DFT results

tetragonal Ta$_{2}$Ge (I4/mcm) was studied in HSE06, where its heat of formation equals -0.40 eV atom⁻¹. Within HSE06+D3(BJ), LiI (P63/mmc) is found to have a calculated direct band gap of 5.523 eV, a polycrystalline shear modulus in the Voigt-Reuss-Hill approximation of 17.20 GPa, an isotropic Young's modulus in the Voigt–Reuss–Hill (VRH) scheme of 42.47 GPa, a Hill-averaged Poisson ratio of 0.235, a longitudinal sound velocity v$_{l}$ (polycrystalline) of 3.287 km s⁻¹ and a transverse sound velocity v$_{t}$ of the polycrystalline aggregate of 1.935 km s⁻¹. In experiments on LiI (Fm-3m), the longitudinal speed of sound is 2.846 km/s (isotropic speed). In experiments on LiI (NaCl structure, Fm-3m), the band gap is 6.1 eV, the Young's modulus is 27.45 GPa (polycrystal, 298 K, Voigt-Reuss-Hill average of single-crystal constants, from single-crystal elastic constants), the Poisson's ratio is 0.262 (polycrystal, 298 K, Voigt-Reuss-Hill average of single-crystal constants, from single-crystal elastic constants) and the transverse speed of sound is 1.609 km/s (polycrystal, derived from elastic constants and density, VRH average). In experiments on LiI (rock salt, Fm-3m), the shear modulus is 10.89 GPa (single crystal, 295 K, Hill average of single-crystal constants, ultrasonic pulse). Within GGA-PBEsol, trigonal Pt$_{2}$RhFe$_{3}$ (P3m1) is found to have a heat of formation of 0.09 eV atom⁻¹. triclinic C$_{4}$H$_{4}$N$_{2}$O$_{3}$ (P$\bar{1}$) (P = 6 GPa) was studied in DD-r2SCANH, where its calculated direct band gap equals 4.783 eV. Within HSE06, orthorhombic Ba$_{4}$SrPbN$_{2}$Bi$_{2}$ (Cmmm) is found to have a calculated energy band gap of 0.49 eV. monoclinic PdCoZr$_{4}$P$_{2}$ (Pm) was studied in PET-OMat-S (machine-learned potential), where its polycrystalline shear modulus in the Voigt-Reuss-Hill approximation equals 61.53 GPa, its isotropic Young's modulus in the Voigt–Reuss–Hill (VRH) scheme equals 161.2 GPa, its Hill-averaged Poisson ratio equals 0.310, its longitudinal sound velocity v$_{l}$ (polycrystalline) equals 5.640 km s⁻¹, its transverse sound velocity v$_{t}$ of the polycrystalline aggregate equals 2.959 km s⁻¹ and its Debye temperature derived from elastic moduli equals 379.6 K. monoclinic Cu$_{2}$SiSe$_{3}$ (Cc) (-1.6% (010) biaxial strain) was studied in GGA-PBEsol, where its conduction-band effective mass equals 0.07 m_0. PuRh3 (Pm-3m) (+3% biaxial strain in the (110) plane) was studied in HSE06, where its calculated energy band gap equals 0.00 eV. When unstrained PuRh3 (AuCu3 type, Pm-3m) is measured, the band gap is 0 eV (metallic, no gap). Within PBEsol+DMFT, RbMnP (P4/nmm) is found to have a largest lasting magnetic moment of any d shell in the paramagnetic regime of 1.859 μB and a largest instantaneous d-shell magnetic moment of 2.567 μB. Within HSE06, orthorhombic Pb$_{6}$S$_{2}$SeTe$_{3}$ (Pmmm) is found to have a calculated energy band gap of 0.50 eV. CoNi2In3 (P4/mmm) was studied in GGA-PBEsol, where its C$_{13}$ equals 125.4 GPa, its C$_{33}$ equals 175.9 GPa, its C$_{44}$ equals 77.60 GPa, its largest atomic spin magnetic moment equals 0.566 μB, its Hill-averaged Poisson ratio equals 0.339 and its longitudinal sound velocity v$_{l}$ (polycrystalline) equals 4.644 km s⁻¹. tetragonal W$_{2}$V (I4/mmm) (at the lattice parameters of VMn$_{2}$) was studied in TPSS, where its calculated energy band gap equals 0.00 eV. cubic Ir$_{4}$N (Pm$\bar{3}$m) was studied in r²SCAN (remark: doubtful: two programs disagree under PBEsol), where its polycrystalline shear modulus in the Voigt-Reuss-Hill approximation equals 57.92 GPa, its isotropic Young's modulus in the Voigt–Reuss–Hill (VRH) scheme equals 164.0 GPa, its C$_{11}$ equals 502.6 GPa, its C$_{12}$ equals 235.7 GPa, its Hill-averaged Poisson ratio equals 0.416 and its longitudinal sound velocity v$_{l}$ (polycrystalline) equals 4.540 km s⁻¹. Within rVV10, C2H14F4O5SZr (P-1) (remark: doubtful) is found to have a conduction-band effective mass of 7.40 m_0. monoclinic Pb$_{5}$S$_{6}$ (C2/m) was studied in r²SCAN, where its N(E) within ~0.4 eV of E$_{F}$ equals 0.486 states/eV per atom. Within PET-OMat-S (machine-learned potential), trigonal W$_{2}$TaSe$_{4}$Te$_{2}$ (P3m1) (remark: doubtful: it includes the strain energy of another functional's geometry) is found to have a heat of formation of -0.42 eV atom⁻¹. orthorhombic MoKCsOF$_{5}$ (Imm2) ((010) biaxial strain, ε$_{∥}$ = +2%, ε$_{⊥}$ = 0) was studied in GGA-PBEsol, where its magnetization M equals 0.11 μ_B/atom. Within RS-DDH, hexagonal CsYO$_{2}$ (P6$_{3}$/mmc) is found to have a calculated energy band gap of 3.11 eV. hexagonal Al$_{3}$CoTi$_{2}$ (P6$_{3}$/mmc) was studied in PET-OMat-S (machine-learned potential), where its heat of formation equals -0.45 eV atom⁻¹. rhombohedral ordered Hg$_{0.2}$Zn$_{0.8}$Te (R3m) was studied in r2SCAN+rVV10 (remark: doubtful: it includes the strain energy of another functional's geometry), where its heat of formation equals -0.44 eV atom⁻¹. TaPdCuIn (F-43m) was studied in r²SCAN, where its C$_{44}$ equals 85.75 GPa and its Hill-averaged Poisson ratio equals 0.396. Within r²SCAN, orthorhombic ordered CdSn$_{0.5}$Ge$_{0.5}$Sb$_{2}$ (Ama2) is found to have a N(E) within ~0.4 eV of E$_{F}$ of 0.232 states/eV per atom. ScMnGe (I4/mmm) was studied in GGA-PBEsol, where its heat of formation equals -0.57 eV atom⁻¹. LaBiAl2O6 (P4/mmm) was studied in GW (G0W0@HSE06), where its calculated direct band gap equals 4.917 eV.